Calculated properties

compound; symmetry; method; result; measured
LiH; Fm-3m; HSE06+D3; low-frequency dielectric constant 11.7; static permittivity = 13.2 (298 K, 6Li isotope)
filled skutterudite CeFe4P12; Im-3; rVV10; ΔHf -0.58 eV/atom; -
chalcopyrite ZnGeAs2; I-42d; BLYP; compression modulus 49 GPa; -
1T-NiTe2; P-3m1; vdW-DF2; ΔHf -0.13 eV/atom; formation enthalpy = -21 kcal/mol, or -0.304 eV/atom (298 K)
Nb2CAs MAX phase; P6_3/mmc; vdW-DF2; V/N 15.5 A^3/atom; -
tetragonal U3Si; -; PET-OMat (a learned potential that was trained on PBE), at its own relaxed structure and not DFT's; ΔHf -0.26 eV/atom; formation enthalpy = -22 kcal/mol (298 K)
EuSe2; I4/mcm; hybrid DFT (HSE06); V/N 27.0 A^3/atom; -
NaB3O5; P2_1/c; MACE-MPA-0 (a learned potential that was trained on PBE), at its own relaxed structure and not DFT's; V/N 11.7 A^3/atom; volume = 11.12 Å³/atom (diffraction)